Computed values

LDA predicts that LaCuO3 in R-3c has a near-Fermi-level density of states (DOS, window half-width ≈ 0.2 eV) of 0.281 states/eV per atom.
PBEsol gives vacancy-ordered double perovskite Cs$_2$SnCl$_6$ (remark: without LO-TO splitting) an ω$_{max}$(Γ) of 282 1/cm. Experiment gives Cs2SnCl6 (Fm-3m) a highest zone-centre phonon of 308 cm⁻¹ (vacancy-ordered double perovskite, powder, Raman spectroscopy).
r2SCAN gives monoclinic Al1 La2 Lu1 O6 in Pm an average electron effective mass of 0.61 m0.
optB88-vdW gives orthorhombic Br1 Cl4 Li5 in Immm (biaxially strained by +2.4% in the (010) plane) a theoretical E$_g$^dir of 5.628 eV.
r2SCAN gives stannite Cu$_2$CdSnS$_4$ in I$\bar{4}$2m (biaxially strained by -2.4% in the (001) plane) an average volume per atom of 20.8 Å3/atom.
PBEsol predicts that monoclinic Mg1 Pd1 Te4 in P2$_1$/c (biaxially strained by -1% in the (010) plane) has an average volume per atom of 26.1 Å3/atom.
AM05 gives wurtzite CuI in P6$_3$mc (+1% [0001] uniaxial strain) (remark: doubtful) a σ (uniaxial, tension positive) of 0.576 GPa.
PBEsol predicts that BC8 Sn has an average volume per atom of 31.2 Å3/atom. In experiments on Sn (I41/amd), the volume is 27.06 Å³/atom (298 K, diffraction).
r2SCAN gives trigonal Ni1 Sn2 Zn1 in P$\bar{3}$m1 (at 7.5 GPa) an average volume per atom of 17.7 Å3/atom.
PET-OMAD-S (machine-learned potential) gives monoclinic Ba2 La1 Nb1 O6 in C2/m (+1.5% [001] uniaxial strain) an average volume per atom of 16.2 Å3/atom. Experiment gives unstrained Ba2 La1 Nb1 O6 (C2/m) a volume of 16.10 Å³/atom (diffraction).
HSEsol gives a 2D sheet of Hf1 S1 Se1 a theoretical E$_g$^dir of 1.307 eV.
EAM (force field) predicts that rhombohedral Co1 Ni2 Pt1 in R3m has a polycrystalline shear modulus in the Voigt-Reuss-Hill approximation of 60.88 GPa, a Young's modulus E in the Hill approximation of 164.1 GPa, a C11 of 279.0 GPa, a C12 of 142.2 GPa, a C13 of 121.0 GPa and a C33 of 290.7 GPa.
PBEsol gives YGaSn in P-62m an a of 7.475 Å, a unit-cell parameter c of 4.190 Å, a theoretical density of 6.816 g cm⁻³ and a mean nearest-neighbour (NN) spacing of 2.769 Å.
SevenNet-l3i5+D3(BJ) (machine-learned potential) predicts that rhombohedral Al1 As1 O3 in R3m has a C44 of 37.21 GPa, a Poisson's ratio (Hill) of 0.296, a longitudinal wave velocity of the polycrystalline aggregate of 6.585 km/s, a shear sound speed (polycrystalline) of 3.547 km/s and an elastic Debye temperature θ$_D$ of 525.4 K.
PBEsol predicts that La2MnAlO6 in P4/mmm has a near-Fermi-level density of states (DOS, window half-width ≈ 0.2 eV) of 0.223 states/eV per atom and a largest local magnetic moment (spin contribution) of 2.992 μ_B.
HSE06@PBE predicts that CsCl-type CsBr in Pm-3m has a theoretical E$_g$ of 5.76 eV. Measurements on it find a band gap of 7.3 eV.
LDA gives monoclinic Al3 As2 Ga2 P3 in Cm (biaxially strained by -1.5% in the (100) plane) a harmonic mean of the directional hole effective masses of 0.250 m0, a ΔE vs. the undeformed cell of 5.145 meV per atom and an average of the two in-plane principal stresses (tension taken as positive) of -2.659 GPa.
PBEsol predicts that cubic O1 S1 Zr1 in P2$_1$3 has an average volume per atom of 15.4 Å3/atom. As measured, O1 S1 Zr1 (P213) has a volume of 15.40 Å³/atom (diffraction).
LDA gives monoclinic Cd1 O7 Zn6 in C2/m an average electron effective mass of 0.20 m0.
r2SCAN predicts that Ir has a near-Fermi-level density of states (DOS, window half-width ≈ 0.2 eV) of 0.881 states/eV per atom and a Fermi velocity averaged over the Fermi surface of 8.142 10⁵ m/s.
GFN1-xTB (tight binding) gives trigonal Al1 Ga5 In2 N8 in P3m1 (biaxially strained by +1.6% in the (0001) plane) an average volume per atom of 14.2 Å3/atom.
rVV10 predicts that tetragonal Si1 Sn1 Te1 in P4/nmm has an average volume per atom of 26.6 Å3/atom.
PET-MAD-S 1.6 (machine-learned potential) gives tetragonal Co1 Ga5 Y1 in P4/mmm (at 1.5 GPa) a lowest optical phonon frequency at Γ (imaginary shown as negative) of 85.39 1/cm.
PBE predicts that orthorhombic SrSnO$_3$ in Pnma (+2% [010] uniaxial strain) has an average electron effective mass of 0.41 m0.
PET-OMAD-S (machine-learned potential) gives orthorhombic Nb3 W1 in Pmma a polycrystalline shear modulus in the Voigt-Reuss-Hill approximation of 40.77 GPa and a Young's modulus E in the Hill approximation of 113.5 GPa.
WC predicts that a sheet of MoTiSe3Te has a near-Fermi-level density of states (DOS, window half-width ≈ 0.2 eV) of 0.539 states/eV per atom.
MACE-MPA-0 (machine-learned potential) gives rock-salt TmP (remark: not the ground state; without LO-TO splitting) an ω$_{max}$(Γ) of 234 1/cm.
rigid-ion Morse (force field) predicts that cubic O4 Si1 Sn1 in F$\bar{4}$3m (at 1 GPa) has an average volume per atom of 22.3 Å3/atom.
PBEsol gives monoclinic Al1 In1 Se3 in C2/m (+1.5% [100] uniaxial strain) (remark: doubtful: the gap is so narrow that the bands may be crossed or inverted) a theoretical E$_g$ of 0.05 eV.
LDA gives ThCr2Si2-type LaPd$_2$As$_2$ (biaxially strained by -1% in the (001) plane) an a of 4.204 Å, a unit-cell parameter c of 10.42 Å, a theoretical density of 9.049 g cm⁻³, a mean nearest-neighbour (NN) spacing of 2.645 Å, a minimum first-shell distance around La of 3.224 Å and a longest La–neighbour distance in the first coordination sphere of 3.347 Å.
PET-OMAD-S (machine-learned potential) gives rhombohedral Ge3 Pb1 in R3m a lowest optical phonon frequency at Γ (imaginary shown as negative) of 23.56 1/cm.
PBEsol gives cubic Co4 Ti1 W1 in F$\bar{4}$3m an average volume per atom of 11.6 Å3/atom.